Crystal, Symmetry, Theory, RI, Optical birefringence, measured
LiCaSb, Pnma, "r²SCAN, of the electrons alone, at long wavelengths", 3.004, 0.040, -
triclinic AgNaAs2S4, "P1, #1", "r²SCAN, of the electrons alone, at long wavelengths", 2.846, 0.918, -
orthorhombic La2O8I2, "Pca21, #29", "r²SCAN, of the electrons alone, at long wavelengths", 2.066, 0.073, -
PtSnSe, Pca21, "r²SCAN, of the electrons alone, at long wavelengths", 4.520, 0.082, -
trigonal USc2O6, "P-31m, #162", "r²SCAN, of the electrons alone, at long wavelengths", 2.307, 0.004, -
orthorhombic MgLi2GeO4, "Pmn21, #31", "r²SCAN, of the electrons alone, at long wavelengths", 1.675, 0.032, -
NaSbTe2, P63/mmc, "r²SCAN, of the electrons alone, at long wavelengths", 3.685, 1.334, -
chalcopyrite GaCuS2, -, "r²SCAN, of the electrons alone", 2.725, 0.008, "refractive index 2.67 (chalcopyrite), size of the birefringence 0.0057 (ne < no)"
orthorhombic SnCa2O4, "Pbam, #55", "r²SCAN, of the electrons alone, at long wavelengths", 1.914, 0.057, -
trigonal Sr7ClF13, "P3, #143", "r²SCAN, of the electrons alone, at long wavelengths", 1.534, 0.001, -
monoclinic ZrHfSe3S3, "Pm, #6", "r²SCAN, of the electrons alone", 2.962, 0.896, -
tetragonal Ba2TlNaTe4, "I-42m, #121", "r²SCAN, of the electrons alone", 2.857, 0.013, -
monoclinic HgPb2O2Br2, "C2/m, #12", "r²SCAN, of the electrons alone, at long wavelengths", 2.340, 0.139, -
orthorhombic Sc2MgO4, "Imma, #74", "r²SCAN, of the electrons alone, at long wavelengths", 1.950, 0.032, -
orthorhombic ZrCuLiS3, "Cmc21, #36", "r²SCAN, of the electrons alone, at long wavelengths", 2.846, 0.810, -
Pb2CdF6, P-3m1, "r²SCAN, of the electrons alone, at long wavelengths", 1.748, 0.006, "Pb2CdF6 (alloy, Fm-3m): refractive index 1.7049 (at 632.8 nm, 293 K, prism refractometer)"